crystal; space group; system; method; remark; result; lab value
double perovskite BYNO; -; +0.5% (111) biaxial strain; DFT (PBE); without LO-TO splitting; maximum zone-center phonon frequency (no LO-TO splitting) 769 cm-1; unstrained Ba2YNbO6 (Fm-3m): highest zone-centre phonon 806 cm⁻¹ (powder, Raman)
BaGaGeH; P3m1, no. 156; +1.5% (11-20) biaxial strain; PBE+D3; -; "E_strain 2.787 meV atom⁻¹; average in-plane stress (tensile positive) 1.340 GPa"; -
rock salt indium arsenide; -; -; DFT (PBE); -; average volume per atom 24 Å3/atom; InAs (F-43m): volume 27.79 Å³/atom (diffraction)
MnFeNiO4; Imma, no. 74; -; DFT (PBEsol); -; total magnetic moment per atom 0.1 μ_B/atom; -
lanthanum monochloride (LaCl); R-3m, no. 166; -; rev-vdW-DF2; -; average volume per atom 32 Å3/atom; -
gallium antimonide (GaSb); R-3m, no. 166; 2 GPa; DFT (LDA); -; average volume per atom 22 Å3/atom; -
In3P2Sb; Imm2, no. 44; -; DFT (PBEsol); -; "cell length a 4.300 angstrom; lattice parameter b 12.91 angstrom; c-axis lattice parameter 6.087 angstrom; crystal density 5.188 g cm⁻³; mean NN distance 2.588 angstrom; smallest first-neighbour distance of phosphorus 2.551 angstrom"; -
ordered Si0.5Sn0.5; P6_3mc, no. 186; -; MACE-MPA-0 (machine-learned potential); -; average volume per atom 27 Å3/atom; -
Si4C3Ge; P-43m, no. 215; -; SevenNet-0 (machine-learned potential); -; average volume per atom 13 Å3/atom; -
ordered Sn0.5Ge0.5Se; R-3m, no. 166; shear strain of +3.6% between the [11-20] and [1-100] directions; DFT (PBE); -; "mean NN distance 2.863 angstrom; smallest first-neighbour distance of tin 2.970 angstrom; longest center-to-vertex distance in the Sn coordination polyhedron 3.027 angstrom"; -
ordered W0.5Mo0.5; Cmmm, no. 65; (001)-plane biaxial strain: -4.5%, cell clamped out of plane; DFT (PBEsol); -; "N(E) within ~0.2 eV of EF 0.530 states/eV per atom; ⟨vF⟩ 8.490 10⁵ m/s; E_strain 157.8 meV atom⁻¹; average in-plane stress (tensile positive) -40.30 GPa"; -
orthorhombic antimony selenide; -; -1.5% (100) biaxial strain; rev-vdW-DF2; -; calculated direct band gap 0.753 eV; unstrained Sb2Se3 (Pnma): smallest direct gap 1.22 eV
Pt2SSe3; P3m1; +2.4% uniaxial strain along [11-20]; DFT (r2SCAN); -; calculated bandgap energy 0.0 eV; -
NiCoPt6; P4mm; -; DFT (PBEsol); not the ground state; formation energy from the elements -0.1 eV atom⁻¹; -
InAl2N3; Cmc2_1, no. 36; +1% (001) biaxial strain; DFT (PBE); -; electron band mass 0.24 m0; -
SrTiO3; Amm2; -; DFT (PBEsol); -; "average ε∞ 6.246; n∞ (orientational average) 2.499"; "SrTiO3 (cubic perovskite, Pm-3m): electronic permittivity 5.1 (single crystal, ellipsometry); SrTiO3 (cubic, Pm-3m): refractive index 2.409 (at 589 nm, synthetic)"
Ti2VC3; Immm; -1% biaxial strain in the (100) plane; DFT (PBEsol); -; "longest center-to-vertex distance in the Ti coordination polyhedron 2.132 angstrom; strain component in the direction normal to (100) 0.559 %"; -
Zn2SeTe; P3m1; -0.5% biaxial strain in the (11-20) plane; PBE+D3; -; average volume per atom 26 Å3/atom; -
ordered Ge0.5Si2.5N4; Pm, no. 6; -; HSE06@PBE; -; calculated bandgap energy 5.6 eV; -
NaLaZr2O6; P4/mmm, no. 123; -; MACE-MPA-0+D3(BJ) (machine-learned potential); -; "Voigt–Reuss–Hill shear modulus 69.08 GPa; Young's modulus (Voigt–Reuss–Hill average) 182.7 GPa; elastic stiffness coefficient c11 305.8 GPa; elastic stiffness coefficient c12 83.51 GPa; elastic stiffness coefficient c13 108.9 GPa; elastic stiffness coefficient c33 335.1 GPa"; -
ZrNb2N3; Immm, no. 71; +2% (001) biaxial strain; DFT (PBEsol); -; average volume per atom 11 Å3/atom; -
Li4AgCl5; R-3m, no. 166; -; DFT (PBE); -; formation energy from the elements -1.6 eV atom⁻¹; -
HfTaSi; Ima2, no. 46; -; DFT (PBE); doubtful: it includes the strain energy of another functional's geometry; formation energy from the elements -0.6 eV atom⁻¹; -
ScSbSeTe2; Imm2; -; DFT (PBEsol); -; average volume per atom 27 Å3/atom; -